DFT results

1. W2NbCrN4 in P3m1: PBEsol cell volume per atom 9.7 Å^3/atom
2. TiFeCoPt in P4mm: PBE cell volume per atom 13.6 Å^3/atom
3. h-boron nitride, +3% biaxial strain in the (0001) plane: GFN1-xTB (tight binding) cell volume per atom 9.7 Å^3/atom; vs experimental value: unstrained BN (P63/mmc): volume 9.04 Å³/atom (diffraction)
4. La2Au2GeIn in P3m1, +1% uniaxial strain along [1-100]: r2SCAN cell volume per atom 25.3 Å^3/atom
5. GaAlO3 in R-3, -1.6% biaxial strain in the (0001) plane: PBE cell volume per atom 9.2 Å^3/atom
6. zirconium monocarbide in P63/mmc: r2SCAN+rVV10+SOC cell volume per atom 13.0 Å^3/atom; vs experimental value: ZrC (Fm-3m): volume 12.98 Å³/atom (298 K, diffraction)
7. InGaSe2 in R3m, -1% biaxial strain in the (0001) plane: LDA cell volume per atom 25.5 Å^3/atom
8. Ti12In2TlSn in P-6m2, +1.5% uniaxial strain along [0001]: PET-MAD-S 1.6 (machine-learned potential) cell volume per atom 18.1 Å^3/atom
9. Sn2CdSeTe2 in P3m1: PBEsol cell volume per atom 28.1 Å^3/atom
10. ordered W0.875Mo0.125 in C2/m: GFN1-xTB (tight binding) cell volume per atom 17.2 Å^3/atom
11. LaGdCuO4 in Cmcm: PBEsol cell volume per atom 13.3 Å^3/atom
12. Mn3SnC in Pm-3m: PBEsol cell volume per atom 11.3 Å^3/atom